Calculated properties

We ran MACE-MPA-0 (machine-learned potential) on ScC3O6H3 (R3m) and found that its mean atomic volume is 9.1 Å3/atom.
We ran PET-OMAD-S (machine-learned potential) on ordered PtSe0.5S0.5 (Fmmm) (uniaxial strain ε = -0.75% along [100]) and found that its mean atomic volume is 19.7 Å3/atom.
When Nb5In (P4/mmm) (+1.2% biaxial strain in the (001) plane) is calculated with AM05, the mean atomic volume is 18.2 Å3/atom.
When Nb2Ni4Al3Ge3 (I4/mmm) (pressurized to 20 GPa) is calculated with DFT-PBEsol, the mean atomic volume is 12.1 Å3/atom.
We ran DFT (r2SCAN) on MgZn2O3 (I-4m2) (+1% equibiaxial strain in (001)) and found that its mean atomic volume is 11.9 Å3/atom.
When ZrMo2Se8 (P-3m1) is calculated with DFT (LDA), the mean atomic volume is 26.1 Å3/atom.
When MgGa2Se4 (Cmcm) is calculated with DFT (r2SCAN), the mean atomic volume is 20.8 Å3/atom.
We ran rigid-ion Morse (force field) on Sr2SnO4 (P21/m) (pressurized to 4 GPa) and found that its mean atomic volume is 16.9 Å3/atom.
As measured, BaZn2P2 (I4/mmm) has a volume of 21.37 Å³/atom (diffraction). When BaZn2P2 (P-3m1) is calculated with DFT (LDA), the mean atomic volume is 20.8 Å3/atom.
When TiPdZn2 (Imm2) is calculated with N12, the mean atomic volume is 14.4 Å3/atom.
We ran PET-OMat-S (machine-learned potential) on Co3NiGeSi3 (R3) and found that its mean atomic volume is 11.4 Å3/atom.
When LaYO4 (P1) (+4.5% biaxial strain in the (010) plane) is calculated with TM, the mean atomic volume is 14.8 Å3/atom.
When Sr2Ge3Al (P-6m2) is calculated with hybrid DFT (HSE06), the mean atomic volume is 25.4 Å3/atom.
We ran hybrid DFT (HSE06) on Ti4TaCu3 (P4/mmm) (remark: doubtful: it relaxed to a cell whose proportions differ from the given one's by over 8%) and found that its mean atomic volume is 15.3 Å3/atom.
We ran r²SCAN+rVV10 on AsNS2F6 (C2/m) and found that its mean atomic volume is 15.1 Å3/atom.
When Ta7Pt (I4/mmm) (uniaxial strain ε = -1% along [100]) is calculated with hybrid DFT (HSE06), the mean atomic volume is 17.5 Å3/atom.
We ran r²SCAN+rVV10 on BaPdPO6 (P312) and found that its mean atomic volume is 13.4 Å3/atom.
When WMo2Se2Te4 (P3m1) (-1% biaxial strain in the (0001) plane) is calculated with SCAN+rVV10, the mean atomic volume is 23.9 Å3/atom.
As measured, TaCr2 (P63/mmc) has a volume of 14.11 Å³/atom (diffraction). We ran PET-OMat-S (machine-learned potential) on TaCr2 (I41/amd) and found that its mean atomic volume is 13.9 Å3/atom.
When In2Ga2BAs5 (I-4m2) (uniaxial strain ε = +4.5% along [110]) is calculated with GAM, the mean atomic volume is 25.1 Å3/atom.
We ran SCAN+rVV10 on BiSeBr (P63mc) and found that its mean atomic volume is 31.6 Å3/atom.
We ran hybrid DFT (HSE06) on NbP4 (C2/c) and found that its mean atomic volume is 17.1 Å3/atom.
We ran DFT (r2SCAN) on TiRhAg2 (I4/mmm) (pressurized to 3 GPa) and found that its mean atomic volume is 15.4 Å3/atom.
When MgZrZn (P4/nmm) (+3.6% biaxial strain in the (001) plane) is calculated with DFT (r2SCAN), the mean atomic volume is 19.5 Å3/atom.